DFT results

## Hf4PdCd (100) (C2/m), thickness t = 5.9 Å
PBEsol results
theoretical energy gap: 0.00 eV

## In6AlGaN8 (Cm)
PBE0 results
theoretical energy gap: 2.25 eV

## AlBP2 (010) (Cm), thickness t = 8.3 Å
PBE results
theoretical energy gap: 0.00 eV

## HfMoO5 (Pmc21)
HSE06+D3(BJ) results
theoretical energy gap: 1.59 eV

## InGaO3 (R3c)
HSE06@PBE results
theoretical energy gap: 3.29 eV
lab value: InGaO3 (β-Ga2O3 type, C2/m): band gap 3.3 eV (approximate)

## BiSbS2I2 (Pmc21), sheet, 2 layers
HSE06@PBE results
theoretical energy gap: 2.29 eV

## PtF4 (Fdd2), (110) surface, 6.8 Å film
PBE results
remark: doubtful: the gap is so narrow that the bands may be crossed or inverted
theoretical energy gap: 0.09 eV

## ZrTi2 (10-10) (P6/mmm), thickness t = 8.1 Å
WC results
theoretical energy gap: 0.00 eV

## KYS2 (R-3m)
HSE06@PBE results
theoretical energy gap: 3.44 eV
lab value: KYS2 (R-3m): band gap 4.01 eV (doped, band edge in photoluminescence excitation)

## Mg6SiGe2 (001) (Immm), thickness t = 20.2 Å
HSE06@PBE results
remark: doubtful: the step to a band edge, which was taken from another method's bands, may not hold here
theoretical energy gap: 0.70 eV

## K2SiF6, (110) film, about 12 Å thick
HSE06 results
theoretical energy gap: 8.73 eV

## WC-type niobium nitride (11-20) (P-6m2), thickness t = 5.9 Å
r²SCAN+SOC results
theoretical energy gap: 0.00 eV
lab value: bulk NbN (Fm-3m): band gap 0 eV (a metal, no gap)

## Fe2SeTe (P4/nmm)
PBE+D3(BJ) results
theoretical energy gap: 0.00 eV

## CuFe (R-3m)
PBE results
theoretical energy gap: 0.00 eV

## In3GaAlPAs4 (Cm)
LDA results
remark: doubtful: the gap is so narrow that the bands may be crossed or inverted
theoretical energy gap: 0.06 eV

## Cr2TaNbSe8 (Pm)
LDA results
theoretical energy gap: 0.00 eV

## Sn3S3Te2Se, sheet
HSE03 results
theoretical energy gap: 0.51 eV

## beta-silver telluride (010), thickness t = 6.6 Å
LDA results
theoretical energy gap: 0.49 eV
lab value: bulk Ag2Te (α, monoclinic, P21/c): band gap 0.1 eV

## Al3GaP4 (P-43m)
PBEsol+D3(BJ) results
theoretical energy gap: 1.46 eV

## antifluorite lithium oxide (111), thickness t = 13.4 Å
PBEsol+D3 results
theoretical energy gap: 3.02 eV
lab value: bulk Li2O (Fm-3m): band gap 8.0 eV (single crystal)

## Nb2VCN2 (I4/mmm)
PBE results
theoretical energy gap: 0.00 eV

## brucite H2MgO2, two-dimensional crystal, N = 4 layers
HSE06@PBE results
theoretical energy gap: 5.01 eV

## Sb2Te3 (antimony telluride) (R-3m), two-dimensional crystal, number of layers: 1
HSE06 results
theoretical energy gap: 1.02 eV
lab value: bulk Sb2Te3 (R-3m): band gap 0.3 eV (300 K)

## Sc3C2F (11-20) (P-3m1), thickness t = 5.0 Å
HSE06 results
theoretical energy gap: 0.91 eV